DFT results

PBEsol predicts that rhombohedral CaMn3O6 (space group R3, rhombohedral) has a volume of 10.2 Å³/atom. In the lab, CaMn3O6 (P21/c) shows a volume of 10.85 Å³/atom (diffraction).
LAK gives YTa2Ru3 (space group P4/mmm) a formation energy of -0.51 eV/atom.
SevenNet-l3i5 (machine-learned potential) predicts that trigonal GaAlNP (space group P3m1, trigonal) (uniaxial strain ∥ [11-20]: -1.5%) has a volume of 15.4 Å³/atom.
DD-RSH-CAM gives monoclinic GaAl3As3Sb (space group Cm, monoclinic) (ε_biax = -1.5% in the (100) plane, all other strains zero) a calculated smallest direct gap of 1.674 eV.
PBEsol+D3(BJ) predicts that Sr6As3ICl2 (space group C2/m) (remark: doubtful) has a mean electron effective mass of 0.24 m_e.
r2SCAN predicts that trigonal Ga8N5P3 (space group P3m1, trigonal) has a lattice constant a of 3.430 Å, a lattice constant c of 22.58 Å, a density of 5.203 g/cm³ and a mean distance to the nearest neighbour of 2.045 Å.
optPBE-vdW gives hexagonal KLuO2 (space group P6_3/mmc, hexagonal) a formation energy of -3.00 eV/atom.
MS0 gives cubic PbWO3 (space group Pm-3m, cubic) a volume of 12.9 Å³/atom.
optB88-vdW predicts that tetragonal BaCaLa2Ir (space group P4/mmm, tetragonal) (remark: without LO-TO splitting) has a highest zone-center phonon frequency of 208 cm-1.
Stillinger-Weber (force field) gives tetragonal Zn3SeTe2 (space group I-4m2, tetragonal) (remark: without LO-TO splitting) a highest zone-center phonon frequency of 308 cm-1.
LDA gives orthorhombic MgHg2ZnTe2S2 (space group Fmm2, orthorhombic) a formation energy of -0.50 eV/atom.
PET-MAD-S 1.6+D3(BJ) (machine-learned potential) predicts that InAlSeS (space group P3m1) has a highest zone-centre vibration of the computed cell of 385.8 cm⁻¹.
SevenNet-0 (machine-learned potential) gives Mn3FeRh2 (space group P4/mmm) (remark: without LO-TO splitting) a highest zone-center phonon frequency of 322 cm-1.
HSE06 predicts that orthorhombic Ba2CaO3 (space group Immm, orthorhombic) has a volume of 18.6 Å³/atom.
LDA gives monoclinic Sn2Ge2Se2STe (space group Pm, monoclinic) (remark: doubtful: it includes the strain energy of another functional's geometry) a formation energy of -0.25 eV/atom.
MS0 predicts that orthorhombic Y4AsP2Te (space group Cmmm, orthorhombic) has a formation energy of -1.67 eV/atom.